Computed values

We ran DFT-PBEsol on V2NbN (space group C2/m, no. 12) and found that its isotropic Poisson ratio (VRH) is 0.305, its polycrystalline longitudinal sound velocity is 7.289 km s⁻¹, its polycrystalline transverse sound velocity is 3.859 km s⁻¹ and its Debye temperature from elastic constants is 558.5 K.
We ran DFT-PBEsol on Co2NbZr2 (space group Immm, no. 71) and found that its cell length a is 3.781 Å, its b-axis lattice constant is 5.294 Å, its unit-cell edge length c is 8.209 Å, its crystallographic density D_x is 7.948 g/cm^3 and its mean NN distance is 2.538 Å.
When SnInY2 (space group Amm2, no. 38) is calculated with DFT-HSE06, the D(E) averaged from about 0.2 eV below to about 0.2 eV above E_F is 0.571 states/eV per atom and the Fermi velocity averaged over the Fermi surface is 4.396 10⁵ m/s.
We ran DFT-r2SCAN on HgCd3Sb4As2P2 (space group Cm, no. 8) and found that its atomic volume is 24.7 Å³/atom.
We ran DFT-PBEsol on MgB2GeO6 (space group R-3, no. 148) and found that its bulk elastic modulus is 158 GPa.
We ran EAM (force field) on CuPd2Fe (space group P4/mmm, no. 123) (+0.75% [001] uniaxial strain) and found that its atomic volume is 13.4 Å³/atom.
When TiZn6O8 (space group Fm-3m, no. 225) is calculated with DFT-HSE06, the computed band gap E_g is 3.13 eV.
When γ-CuTi (space group P4/nmm, no. 129) is calculated with optB88-vdW, the D(E) averaged from about 0.2 eV below to about 0.2 eV above E_F is 0.619 states/eV per atom and the Fermi velocity averaged over the Fermi surface is 3.859 10⁵ m/s.
When Nb2Si (space group P-62m, no. 189) is calculated with DFT (LDA), the D(E) averaged from about 0.2 eV below to about 0.2 eV above E_F is 0.939 states/eV per atom.
We ran DFT-HSE06 on TiCa2O4 (space group I4/mmm, no. 139) and found that its cell length a is 3.816 Å, its unit-cell edge length c is 11.90 Å, its crystallographic density D_x is 3.682 g/cm^3, its mean NN distance is 2.019 Å and its avg. distance from Ti to its 6 NNs is 1.925 Å.
We ran HISS on Ni2B (space group I4/mcm, no. 140) (-1.2% [001] uniaxial strain) and found that its computed band gap E_g is 0.00 eV. Experimentally, unstrained Ni2B (I4/mcm) has a band gap of 0 eV (metallic, no gap).
When MoV2TaO6 (space group R3, no. 146) is calculated with DFT-r2SCAN (remark: doubtful), the lowest zone-center optical phonon frequency (negative if imaginary) is 149.9 cm⁻¹.
When ordered K2Se0.5Te0.5 (space group R-3m, no. 166) is calculated with DFT-HSE06, the computed band gap E_g is 2.78 eV.
We ran DFT-r2SCAN on AlGaPN (space group Pmm2, no. 25) (remark: without LO-TO splitting) and found that its ω_max(Γ) is 579 cm⁻¹.
When Mo2AlInO8 (space group P-3m1, no. 164) is calculated with DFT (LDA), the hole effective mass (harmonic mean over directions) is 2.505 mₑ.
When YScIn2N4 (space group Pmm2) (-2% uniaxial strain along [001]) is calculated with DFT-HSE06, the computed minimum direct energy gap is 2.857 eV.
When Ca4I5Cl3 (space group Cm) is calculated with PET-MAD-S 1.6+D3(BJ) (machine-learned potential), the G_H is 7.95 GPa, the Hill Young's modulus E_H is 20.02 GPa, the highest zone-center phonon frequency of the computed cell is 253.4 cm⁻¹, the alloy formation enthalpy from the R-3m parent compounds CaI2 and CaCl2 is 11.73 meV per atom and the isotropic Poisson ratio (VRH) is 0.259.
We ran DFT-PBEsol on ScAlO3 (space group Pm-3m) and found that its atomic volume is 9.4 Å³/atom. Experimentally, ScAlO3 (Pnma) has a volume of 9.30 Å³/atom (283 K, diffraction).
When Al2Ga3N2P3 (space group I-4m2, no. 119) is calculated with HSEsol, the computed minimum direct energy gap is 0.722 eV.
We ran DFT-HSE06 on stannite SnZnAg2S4 ((110)-plane biaxial strain: +0.5%) and found that its cell length a is 5.518 Å, its unit-cell edge length c is 12.28 Å, its crystallographic density D_x is 4.691 g/cm^3, its mean NN distance is 2.430 Å, its shortest Ag–X distance (X in the first shell) is 2.570 Å and its longest center-to-vertex distance in the Ag coordination polyhedron is 2.574 Å. In experiments on unstrained SnZnAg2S4 (pirquitasite, I-4), the density is 4.822 g/cm³ (calculated from X-ray cell, X-ray diffraction). In experiments on unstrained SnZnAg2S4 (pirquitasite, stannite type, I-42m), a = 5.786, c = 10.829 Å.
When Al2NiCo (space group Cm, no. 8) is calculated with MACE-MPA-0 (machine-learned potential) (remark: without LO-TO splitting), the ω_max(Γ) is 348 cm⁻¹.
We ran mTASK on LaPbO2Br (space group I4mm) and found that its computed band gap E_g is 4.85 eV.
We ran AM05 on Cu2Ni3Co (space group P2/m, no. 10) (remark: doubtful: it includes the strain energy of another functional's geometry) and found that its E_form is 0.05 eV/atom.
We ran DFT-PBEsol on Sn2O3 (space group R-3, no. 148) and found that its ε(0) is 9.9.